DFT results

When Na2CuF4 (P21/c) (-1.2% biaxial strain in the (010) plane) is calculated with DFT (PBEsol), the largest spin moment on one atom is 0.707 μB, the energy relative to the unstrained cell is 1.236 meV/atom and the mean in-plane stress, positive in tension is -1.000 GPa.
We ran HSE06 hybrid DFT on Hf3Co4Ge4 (Immm) and found that its formation energy is -0.42 eV per atom.
We ran BLYP+D3(BJ) on RbB3S5 (P1, No. 1) (fixed KB3S5 cell) and found that its mean electron effective mass is 1.10 electron masses.
When In5N4Sb (R3m, No. 160) is calculated with r2SCAN meta-GGA, the density is 6.520 g/cm³, the mean distance to the nearest neighbour is 2.230 Å, the lattice constant a is 3.488 Å, the lattice constant c is 54.52 Å and the mean distance from the Sb site to its 4 nearest neighbours is 3.335 Å.
We ran DFT-LDA on NaAlSiTe4 (I-4) and found that its hole mass (harmonic mean over directions) is 0.630 m_e.
When a sheet of InB3N2P2 is calculated with r2SCAN meta-GGA, the theoretical band gap is 1.16 eV.
When Ga2ScSb3As6 (P3m1, No. 156) is calculated with r2SCAN-L (remark: doubtful: it includes the strain energy of another functional's geometry), the formation energy is -0.16 eV per atom.
We ran r2SCAN meta-GGA on SnSiNi6Ge4 (P6/mmm, No. 191) (remark: doubtful) and found that its density of states within about 0.4 eV of the Fermi level is 0.538 states/eV per atom.
We ran HSE06 hybrid DFT on a sheet of GdI3 (gadolinium iodide) and found that its electron affinity is 3.70 eV.
We ran r2SCAN0 on GdRbSeS (P2/m, No. 10) and found that its theoretical band gap is 3.52 eV.
We ran PET-MAD-S 1.6 (machine-learned potential) on In2Al5As6Sb (R3m) and found that its shear modulus (Hill average) is 32.61 GPa, its Young's modulus (Hill average) is 83.19 GPa, its elastic constant C11 is 108.5 GPa, its elastic constant C12 is 39.50 GPa, its elastic constant C13 is 33.63 GPa and its elastic constant C33 is 125.7 GPa.
We ran DFT-LDA on Pb2MoS4Se2 (P-3m1, No. 164) (remark: doubtful: it includes the strain energy of another functional's geometry) and found that its formation energy is -0.16 eV per atom.
We ran DFT (PBEsol) on FeCo2Ni5 (Cmmm) and found that its lattice constant a is 6.921 Å, its lattice constant b is 7.035 Å, its lattice constant c is 3.446 Å, its density is 9.246 g/cm³ and its mean distance to the nearest neighbour is 2.441 Å.
When V2TeSe6 (P-31m, No. 162) is calculated with PBEsol+SOC, the density of states within about 0.2 eV of the Fermi level is 0.983 states/eV per atom, the largest spin moment on one atom is 1.303 μB and the largest orbital moment on one atom, in size is 0.066 μB.
We ran DFT (PBEsol) on the Fe-Pt-Pd-Ni compound Fe3PtPd2Ni2 (Amm2, No. 38) (under biaxial strain of +1% in the (010) plane, other dimensions fixed) and found that its mean distance to the nearest neighbour is 2.524 Å, its shortest distance from Fe to its first shell of neighbours is 2.462 Å and its longest distance from Fe to its first shell of neighbours is 2.782 Å.
We ran optB88-vdW on the V-Rh-Co compound V2RhCo (P4/mmm, No. 123) (fixed V2RhPt cell) and found that its theoretical band gap is 0.00 eV.
When the Mg-La-Ce-Sn compound MgLa3Ce3Sn (P-4m2, No. 115) is calculated with DFT (PBEsol), the net magnetic moment is 0.30 μB per atom.
We ran HSE06@PBE on MgSn5O6 (P4mm) (at 4.5 GPa) and found that its theoretical band gap is 0.46 eV.
When Mg2Sc2Au (I4/mmm) is calculated with DFT (PBEsol), the elastic constant C33 is 74.76 GPa, the elastic constant C44 is 49.70 GPa, the Poisson's ratio (Hill average) is 0.265, the longitudinal speed of sound in a polycrystal is 4.465 km/s, the transverse speed of sound in a polycrystal is 2.526 km/s and the elastic Debye temperature is 302.0 K.
We ran HSE06 hybrid DFT on Ba2MnS3 (barium manganese sulfide) (Pnma, No. 62) (remark: not the ground state) and found that its hole mass (harmonic mean over directions) is 0.695 m_e and its largest spin moment on one atom is 4.228 μB. Measurements on it find an ordered moment of 3.38 μB (orthorhombic Pnma, single crystal, for Mn, 4 K, single-crystal neutron diffraction).
When Zr4VS6Se4 (P3m1, No. 156) is calculated with rVV10, the density of states within about 0.4 eV of the Fermi level is 0.278 states/eV per atom, the spin polarisation near the Fermi level is 58.77 % and the largest spin moment on one atom is 1.271 μB.
When ScGe2SbTe5 (P3m1, No. 156) (at 2 gigapascals) is calculated with DFT-LDA (remark: doubtful), the mean electron effective mass is 0.46 electron masses.
We ran r2SCAN meta-GGA on Cu ([001] axis strained uniaxially by +1.5%) and found that its density is 9.167 g/cm³, its mean distance to the nearest neighbour is 2.517 Å, its shortest distance from Cu to its first shell of neighbours is 2.517 Å, its longest distance from Cu to its first shell of neighbours is 2.543 Å and its mean transverse strain is -0.589 %. In experiments on unstrained Cu (Fm-3m), the density is 8960 kg/m³, or 8.96 g/cm³ (at STP).
We ran HISS on Co7Ni5 (Pmm2) (+3% uniaxial strain along [001]) (remark: doubtful) and found that its energy relative to the unstrained cell is -16.89 meV/atom and its uniaxial stress, positive in tension is 2.091 GPa.
We ran r2SCAN meta-GGA on InGa3AsBi3 (Amm2, No. 38) (fixed InGa3AsSb3 cell) and found that its bulk modulus is 65 GPa.
We ran r2SCAN meta-GGA on Y2HgAl (P4/mmm) (remark: without LO-TO splitting) and found that its highest zone-center phonon frequency is 238 cm⁻¹.
When Sb2SO6 (Ccce, No. 68) is calculated with SevenNet-l3i5 (machine-learned potential) (remark: without LO-TO splitting), the highest zone-center phonon frequency is 1010 cm⁻¹.
When Au2I4BrCl (Pm, No. 6) is calculated with r2SCAN+D4 (remark: doubtful: it includes the strain energy of another functional's geometry), the formation energy is -0.24 eV per atom.
We ran SCAN+rVV10 on CoGaO3 (cobalt gallium oxide) (P63/mmc, No. 194) (remark: doubtful: it includes the strain energy of another functional's geometry) and found that its formation energy is -1.71 eV per atom.
When the Mn-V-Cr compound MnV5Cr2 (I4/mmm, No. 139) (fixed TiV5Cr2 cell) is calculated with DFT-LDA, the density of states within about 0.2 eV of the Fermi level is 1.174 states/eV per atom and the largest spin moment on one atom is 0.000 μB.
We ran HSE06 hybrid DFT on M-Nb2O5 (I4/mmm) (+2% uniaxial strain along [110]) and found that its mean transverse strain is -0.380 %.
We ran DFT-LDA on MnB (Cmcm) (+1.6% biaxial strain in the (010) plane) (remark: doubtful: the pseudopotential, basis or grid may have caused an error) and found that its largest spin moment on one atom is 1.935 μB.